Simulation summary

PbZrO3 [Amm2], under 3 GPa by DFT-PBEsol → a-axis lattice constant 4.088 Å, cell length b 5.832 Å, c 5.937 Å, ρ_calc 8.127 g cm⁻³, mean nearest-neighbour distance 2.086 Å, shortest Zr–neighbor distance in the first coordination shell 2.005 Å; vs observed: PbZrO3 (Pbam) at ambient pressure: density = 8.3 g/cm³; PbZrO3 (Amm2): a = 4.134, b = 5.89, c = 5.897 Å (diffraction, on the paper's own axes)
TiW4Ru5 [P4/mmm], under biaxial strain of +1.6% in the (001) plane by DFT-r2SCAN → a-axis lattice constant 2.915 Å, c 17.60 Å, ρ_calc 14.30 g cm⁻³, mean nearest-neighbour distance 2.695 Å, shortest W–neighbor distance in the first coordination shell 2.731 Å, longest W bond length in the first coordination shell 2.915 Å
Ag2Br3 [R-3c] by DFT-r2SCAN → a-axis lattice constant 6.935 Å, c 19.05 Å, ρ_calc 5.720 g cm⁻³, mean nearest-neighbour distance 2.773 Å
Ag3In4Sn [Pm] by DFT-PBEsol → a-axis lattice constant 5.435 Å, cell length b 4.523 Å, c 7.239 Å, ρ_calc 8.423 g cm⁻³, mean nearest-neighbour distance 2.858 Å, interaxial angle β in the conventional cell 92.68 deg
Nb2W2S5Se3 [P3m1] by PBE+D3(BJ) → a-axis lattice constant 3.268 Å, c 24.54 Å, ρ_calc 6.954 g cm⁻³, mean nearest-neighbour distance 2.467 Å
TaNbN2 [P-6m2] by DFT-PBEsol → a-axis lattice constant 2.950 Å, c 5.529 Å, ρ_calc 12.03 g cm⁻³, mean nearest-neighbour distance 2.193 Å, shortest Ta–neighbor distance in the first coordination shell 2.192 Å, longest Ta bond length in the first coordination shell 2.192 Å
3R-WS2, under 3 GPa by PBE+D3(BJ) → a-axis lattice constant 3.135 Å, c 17.51 Å, ρ_calc 8.288 g cm⁻³, mean nearest-neighbour distance 2.398 Å, shortest S–neighbor distance in the first coordination shell 2.398 Å, longest S bond length in the first coordination shell 2.399 Å; vs observed: WS2 (3R, R3m) at ambient pressure: a = 3.16, c = 18.45 Å, density = 7.73 g/cm³
AgCu2Sn [R3m], under 2 GPa by DFT-r2SCAN → a-axis lattice constant 4.435 Å, c 21.88 Å, ρ_calc 9.456 g cm⁻³, mean nearest-neighbour distance 2.614 Å, shortest Cu–neighbor distance in the first coordination shell 2.562 Å, longest Cu bond length in the first coordination shell 3.231 Å
AgInBr2 [P-3m1], under biaxial strain of +4.5% in the (0001) plane by DFT-PBE → a-axis lattice constant 4.516 Å, c 7.127 Å, ρ_calc 5.045 g cm⁻³, mean nearest-neighbour distance 3.079 Å, shortest Br–neighbor distance in the first coordination shell 2.989 Å, longest Br bond length in the first coordination shell 2.989 Å
Mn3Co4AgO12 [Im-3] by PBE+U → a-axis lattice constant 7.340 Å
GeSi9 [R3m], -0.8% strain applied along the [0001] axis by DFT-PBEsol → a-axis lattice constant 3.865 Å, c 46.85 Å, ρ_calc 2.675 g cm⁻³, mean nearest-neighbour distance 2.347 Å, shortest Ge–neighbor distance in the first coordination shell 2.374 Å, longest Ge bond length in the first coordination shell 2.389 Å
CuAlCr4S8 [F-43m], under biaxial strain of +0.5% in the (111) plane by DFT-PBE → a-axis lattice constant 9.983 Å, ρ_calc 3.705 g cm⁻³, mean nearest-neighbour distance 2.325 Å, shortest S–neighbor distance in the first coordination shell 2.295 Å, longest S bond length in the first coordination shell 2.460 Å, out-of-plane strain ε_⊥ for the (111) orientation -0.360 %; vs observed: unstrained CuAlCr4S8 (F-43m): a = 9.941 Å (300 K, synchrotron powder XRD)
Ge5Si7 [P3m1], +2% strain applied along the [1-100] axis by DFT-PBEsol → a-axis lattice constant 3.951 Å, c 19.28 Å, ρ_calc 3.614 g cm⁻³, mean nearest-neighbour distance 2.392 Å, shortest Si–neighbor distance in the first coordination shell 2.368 Å, longest Si bond length in the first coordination shell 2.418 Å
PdNi [R-3m], under biaxial strain of -1% in the (0001) plane by DFT-PBEsol → a-axis lattice constant 2.629 Å, c 12.61 Å, ρ_calc 10.89 g cm⁻³, mean nearest-neighbour distance 2.593 Å, shortest Pd–neighbor distance in the first coordination shell 2.593 Å, longest Pd bond length in the first coordination shell 2.629 Å
Ru2CoPtSi8 [R3m] by DFT-PBEsol → a-axis lattice constant 3.801 Å, c 41.52 Å, ρ_calc 6.528 g cm⁻³, mean nearest-neighbour distance 2.372 Å
Zn2As2O7 [C2/m] by DFT-PBEsol → a-axis lattice constant 6.464 Å, cell length b 8.590 Å, c 4.824 Å, ρ_calc 4.981 g cm⁻³, mean nearest-neighbour distance 1.768 Å, interaxial angle β in the conventional cell 102.2 deg